At the r²SCAN level, MgRh4Zn2Ga (P4/mmm, no. 123) shows a highest Ga NQR frequency of 0.769 MHz.
According to r2SCAN+rVV10, Bi3Te4 (Cmmm, no. 65) has an imaginary dielectric function ε2 (interband only) at 3 eV of 14 and an imaginary dielectric function ε2 (interband only) at 5 eV of 1.6.
According to r2SCAN+U, Sr4NiFe3O12 (Im-3m) has an imaginary dielectric function ε2 (interband only) at 0.5 eV of 9.3, an imaginary dielectric function ε2 (interband only) at 0.75 eV of 8.2, an imaginary dielectric function ε2 (interband only) at 1 eV of 6.7, an imaginary dielectric function ε2 (interband only) at 1.25 eV of 6.0, an imaginary dielectric function ε2 (interband only) at 1.5 eV of 6.5 and an imaginary dielectric function ε2 (interband only) at 2 eV of 3.7.
At the r²SCAN level, phenacite (Be2SiO4) shows an elastic stiffness C11 of 334 GPa, an elastic stiffness C12 of 141 GPa, an elastic stiffness C13 of 91.0 GPa, an elastic stiffness C33 of 403 GPa, an elastic stiffness C44 of 91.6 GPa and an elastic stiffness C14 of 0.3 GPa. In experiments on it, the C11 is 341.9 GPa (phenacite, single crystal, 298 K), the C12 is 148 GPa (phenacite, single crystal, 298 K), the C13 is 136 GPa, the C33 is 391 GPa and the C44 is 91.4 GPa.
According to r²SCAN, RbKCl2F8 (I-4, no. 82) has a hole effective mass mh* in the (001) plane of 9.1 m_0 and a mh* along c of 4.0 m_0.
At the r²SCAN level, ordered Zr0.75Ti0.25Rh (P4/mmm, no. 123) shows a N_4d(EF) of Zr in states/(eV·Zr atom) of 1.59, a N_3d(EF) of Ti in states/(eV·Ti atom) of 1.18 and a N_4d(EF) of Rh in states/(eV·Rh atom) of 0.66.
According to r2SCAN+rVV10, orpiment (As2S3) has an elastic stiffness C46 of 1.9 GPa.
According to r2SCAN+rVV10, C12H12B2N4 (P21/c, no. 14) has a ⟨q_Bader⟩(C) of 0.11 e, a ⟨q_Bader⟩(H) of 0.18 e, a ⟨q_Bader⟩(B) of 1.43 e and a ⟨q_Bader⟩(N) of -1.57 e.